PET-OMAD-S (machine-learned potential) gives trigonal Nb<sub>2</sub>Mo<sub>2</sub>CN<sub>3</sub> in P3m1 (under an applied pressure of 3 GPa) a volume of 10.3 Å³ per atom.
PBEsol gives cubic LiBa<sub>2</sub>RuO<sub>6</sub> in Fm-3m a DOS near E<sub>F</sub> (about ±0.2 eV) of 0.537 states/eV per atom, a Hill shear modulus of 49.81 GPa, a VRH-averaged elastic modulus E of 127.6 GPa, a Hill-averaged Poisson ratio of 0.281, a longitudinal sound velocity v<sub>l</sub> (polycrystalline) of 5.111 km/s and a transverse acoustic velocity v<sub>T</sub> in polycrystalline form of 2.822 km/s.
M06-SX predicts that hexagonal CsVCl<sub>3</sub> (cesium vanadium trichloride) in P6<sub>3</sub>/mmc (+1.5% (0001) biaxial strain) (remark: doubtful: the run may have ended in a false, metastable or unconverged electronic or spin state) has a calculated band gap of 0.00 eV.
LDA predicts that tetragonal In<sub>3</sub>GaAs<sub>3</sub>P in P4/mmm ((001) plane strained biaxially by +2.4%, remaining dimensions unchanged) has a DOS near E<sub>F</sub> (about ±0.2 eV) of 0.598 states/eV per atom.
r2SCAN gives rhombohedral Ba<sub>2</sub>SrIn<sub>3</sub>Si<sub>3</sub>H<sub>3</sub> in R3 a median optical transition energy E<sub>med</sub> of 2.909 eV.
HSE12s predicts that tetragonal Sr<sub>2</sub>CaRuO<sub>6</sub> in I4/m (-0.8% (001) biaxial strain) has a magnetic moment of 0.20 μ_B/atom.
PBEsol predicts that rhombohedral Ag<sub>3</sub>Cu<sub>2</sub>NiSn<sub>2</sub> in R3m has a DOS near E<sub>F</sub> (about ±0.2 eV) of 0.330 states/eV per atom.
r2SCAN predicts that rhombohedral Sc<sub>5</sub>CuSe<sub>6</sub>S<sub>2</sub> in R3m (+1% (0001) biaxial strain) has a calculated E<sub>g</sub>^dir of 1.162 eV.
PBEsol predicts that tetragonal YRu<sub>4</sub>Si<sub>6</sub> in I-42m has a DOS near E<sub>F</sub> (about ±0.4 eV) of 0.366 states/eV per atom.
r2SCAN+D3(BJ) gives trigonal Ba<sub>2</sub>SrS<sub>3</sub> in P-3m1 a calculated band gap of 2.57 eV.
HSE06+D3 predicts that TeO2 in C2/c (+1.5% shear strain between [100] and [010]) has a calculated E<sub>g</sub>^dir of 4.723 eV, a harmonic mean of the directional hole effective masses of 1.032 mₑ, an E<sub>strained</sub> − E<sub>unstrained</sub> of 0.163 meV/atom and a shear stress τ of 0.224 GPa. When unstrained TeO2 (alpha-TeO2 (paratellurite), P41212) is measured, the smallest direct gap is 3.79 eV (powder, diffuse reflectance spectroscopy).
HSE06 predicts that tetragonal CaB<sub>2</sub>Se<sub>4</sub> in I4/m has an electron effective mass m* of 0.88 mₑ.